NaLaSe2 (sodium lanthanum selenide) (R-3m) by WC → atomic volume 28.0 Å^3/atom
intermetallic Mn2CoSn (F-43m) by SCAN → density of states N(E) averaged over approximately E_F ± 0.2 eV 0.282 states/eV per atom, avg. Fermi velocity v_F 6.335 10⁵ m/s
intermetallic Sc2PdAuAg2 (Amm2) by SevenNet-l3i5 (machine-learned potential) → highest phonon frequency at q = 0 for the cell used in the calculation 211.5 cm⁻¹, ΔH_mix relative to ScAuAg (I4mm) and ScPdAg (I4mm) 3.254 meV atom⁻¹
Lu2CN2O2 (P6_3/mmc) by r2SCAN (remark: without LO-TO splitting) → maximum zone-center phonon frequency (no LO-TO splitting) 2239 cm⁻¹
ZrRh3B (Pm-3m) by optB88-vdW (remark: without LO-TO splitting) → maximum zone-center phonon frequency (no LO-TO splitting) 540 cm⁻¹
CuGa2AsS2 (I-4m2), under uniaxial strain of +2% in the [100] direction by HSE06 → lowest zone-center optical phonon frequency (negative if imaginary) 73.90 cm⁻¹
intermetallic Hf2NiIr (Fm-3m) by WC (remark: doubtful) → avg. Fermi velocity v_F 4.464 10⁵ m/s
ordered VS0.5Te1.5 (P-3m1) by rVV10 → density of states N(E) averaged over approximately E_F ± 0.4 eV 0.599 states/eV per atom, spin polarization P close to the Fermi level -3.83 %, Hill shear modulus 18.34 GPa, modulus of elasticity (Hill average) 47.11 GPa, elastic stiffness constant C11 101.0 GPa, elastic stiffness constant C12 34.40 GPa
Sr2Bi2O7 (strontium bismuth oxide) (Imma), under uniaxial strain of -2.4% in the [001] direction by HSE06 → computed minimum direct band gap 2.018 eV, energy relative to the unstrained structure 4.735 meV atom⁻¹, stress along the uniaxial loading direction (positive for tension) -4.237 GPa
ordered In0.25Al0.75As (Pm), same cell size and shape as InAl3P4 by LDA → directional harmonic mean hole mass ⟨1/m_h*⟩⁻¹ 0.278 m_e
SnPb3Cl4I4 (P1) by rVV10 (remark: doubtful: it relaxed to a cell whose proportions differ from the given one's by over 8%) → CBM effective mass 0.40 m_e
Cd2MnI5Cl (Cm) by HSE06 → computed band gap E_g 3.04 eV
VHfMoC3 (vanadium hafnium molybdenum carbide) (P-3m1) by PBEsol → bulk modulus 307 GPa
intermetallic MgZrNi2 (P4/mmm) by LDA → density of states N(E) averaged over approximately E_F ± 0.2 eV 0.641 states/eV per atom, avg. Fermi velocity v_F 4.715 10⁵ m/s
ScIrGa5 (P4/mmm) by PBEsol → atomic volume 16.8 Å^3/atom
FeSi-type ruthenium monosilicide, under uniaxial strain of +3% in the [001] direction by r2SCAN → lowest zone-center optical phonon frequency (negative if imaginary) 163.6 cm⁻¹
ordered In2.5Ga0.5S4 (I-4), uniaxial ε_[110] = +2%, ε_⊥ = 0 by PET-OMAD-S (machine-learned potential) (remark: without LO-TO splitting) → maximum zone-center phonon frequency (no LO-TO splitting) 322 cm⁻¹
LaGaSe2 (lanthanum gallium selenide) (Pmc2_1) by LDA → directional harmonic mean hole mass ⟨1/m_h*⟩⁻¹ 0.351 m_e
Ba2CrO4 (barium chromium oxide) (I4/mmm), same cell size and shape as Ba2MoO4 by SevenNet-l3i5 (machine-learned potential) → lowest zone-center optical phonon frequency (negative if imaginary) -138.5 cm⁻¹
BS (Fm-3m) by LDA → heat of formation 0.56 eV atom⁻¹
titanium(IV) oxide(B), under uniaxial strain of +0.5% in the [001] direction by rigid-ion Morse (force field) (remark: doubtful: it relaxed to a cell whose proportions differ from the given one's by over 8%) → energy relative to the unstrained structure 0.097 meV atom⁻¹, stress along the uniaxial loading direction (positive for tension) 0.420 GPa
GaB2N2P (I-4m2) by vdW-DF2 → computed minimum direct band gap 1.307 eV
L12 Fe3Ga (Pm-3m) by PBEsol → atomic volume 11.6 Å^3/atom; vs experiment: volume 12.67 Å³/atom (diffraction)
Hf5C (hafnium carbide) (R-3m) by rev-vdW-DF2 → density of states N(E) averaged over approximately E_F ± 0.2 eV 0.897 states/eV per atom
intermetallic BaSrZnAg (F-43m) by MS2 → computed band gap E_g 0.00 eV
Ge3Si2C3 (Fmm2) by HSE12+SOC → computed minimum direct band gap 1.277 eV
KHfF5 (potassium hafnium fluoride) (Immm) by r2SCAN (remark: doubtful) → CBM effective mass 2.55 m_e
iridium monoboride (P6_3/mmc) by RPA@r2SCAN → heat of formation -0.15 eV atom⁻¹
K2CdSnS4 (potassium cadmium tin sulfide) (I-42m), (110)-plane biaxial strain: +0.5% by PBEsol → lowest zone-center optical phonon frequency (negative if imaginary) 66.04 cm⁻¹, direction-averaged optical dielectric constant 5.115, static refractive index n(0) averaged over directions 2.262
Hf4CF3 (Pm-3m) by SevenNet-l3i5 (machine-learned potential) → Hill shear modulus 29.93 GPa, modulus of elasticity (Hill average) 84.85 GPa, elastic stiffness constant C11 245.6 GPa, elastic stiffness constant C12 133.9 GPa, elastic stiffness constant C44 19.20 GPa, Poisson's ratio (Hill) 0.417
BaGaAlSe4 (P4/nbm) by optB88-vdW → CBM effective mass 0.31 m_e
distrontium germanide (Fm-3m) by PBEsol (remark: doubtful: the gap is so narrow that the bands may be inverted) → CBM effective mass 0.52 m_e